Calculations on Sc6Ga2N (Fm-3m) with PET-MAD-S 1.6 (machine-learned potential) yield a K_0 of 86 GPa.
With r2SCAN+D3(BJ), we obtain for Ga2TeSe4 (C2/m) a K_0 of 22 GPa.
Calculations on Cu5Sb (C2/m) with PBEsol yield a K_0 of 132 GPa.
As measured, La2O3 (P-3m1) has a bulk modulus of 102 GPa (powder, high-pressure X-ray diffraction). Calculations on hexagonal La2O3 with MACE-MPA-0 (machine-learned potential) yield a K_0 of 106 GPa.
Calculations on K2Ag2ZrTe4 (C222) with HSE06 yield a K_0 of 18 GPa.
With HSE06, we obtain for Rb3K2CuP2 (R-3m) a K_0 of 20 GPa.
Calculations on Fe5Rh3 (Im-3m) with r2SCAN yield a K_0 of 213 GPa.
Calculations on Ni2Cu7 (P-62m) with PET-OMat-S (machine-learned potential) yield a K_0 of 154 GPa.
With PBEsol, we obtain for Ag2Cu3Al (P2/m) a K_0 of 137 GPa.
With PBEsol, we obtain for Sc5Ag4Zn (P4/mmm) a K_0 of 90 GPa.
With PET-OMat-S (machine-learned potential), we obtain for B1 MgTe a K_0 of 46 GPa.
Calculations on Fe4CoPd2Ni (P4mm) with EAM (force field) (remark: doubtful: it relaxed to a cell whose proportions differ from the given one's by over 8%) yield a K_0 of 162 GPa.
With PBEsol, we obtain for Ni2AuInSb (P3m1) a K_0 of 131 GPa.
With PBEsol, we obtain for LiBaBi (P63/mmc) a K_0 of 30 GPa.
Calculations on MgCuP (F-43m) with PET-OMat-S (machine-learned potential) yield a K_0 of 78 GPa.
With r2SCAN, we obtain for HfZrO (P3m1) a K_0 of 180 GPa.
When FeSi (Pm-3m) is measured, the bulk modulus is 225 GPa (powder, experimental equation of state to 67 GPa). Calculations on FeSi (Pm-3m) with MACE-MPA-0 (machine-learned potential) yield a K_0 of 348 GPa.
With MACE-MPA-0 (machine-learned potential), we obtain for SrCaNiZn (R3m) a K_0 of 26 GPa.
With PET-MAD-S 1.6 (machine-learned potential), we obtain for BaMgAg2In (I-4m2) a K_0 of 47 GPa.
Calculations on Ca6IrAg5 (Cmmm) with PBEsol yield a K_0 of 48 GPa.
Experiment gives ZnSiP2 (I-42d) a bulk modulus of 97.5 GPa (powder). With PBEsol, we obtain for chalcopyrite-type ZnSiP2 a K_0 of 93 GPa.
Calculations on TaMoN2 (P2) with r2SCAN yield a K_0 of 359 GPa.
Calculations on Cd2Zn2Se3Te (R3m) with SevenNet-0 (machine-learned potential) yield a K_0 of 46 GPa.
Calculations on Pd4Ni (I4/mmm) with PBEsol yield a K_0 of 205 GPa.
Calculations on Nb3PdS6 (R-3) with PBEsol yield a K_0 of 84 GPa.
With PET-MAD-S 1.6 (machine-learned potential), we obtain for TiNb2Cu (P4mm) a K_0 of 133 GPa.
With PBEsol, we obtain for ScZrRuAg (P4mm) a K_0 of 122 GPa.
With PBEsol, we obtain for Cd2Hg3S2Te3 (R3m) a K_0 of 46 GPa.
With r2SCAN, we obtain for Zr4Si5Ge3 (Cm) a K_0 of 124 GPa.
With MACE-MPA-0 (machine-learned potential), we obtain for Mg3Pd2In (P4/mmm) a K_0 of 59 GPa.
Calculations on Sc4AlInN6 (Cmmm) with r2SCAN yield a K_0 of 211 GPa.
Calculations on Li2BaCaP2 (C2/m) with PBEsol yield a K_0 of 48 GPa.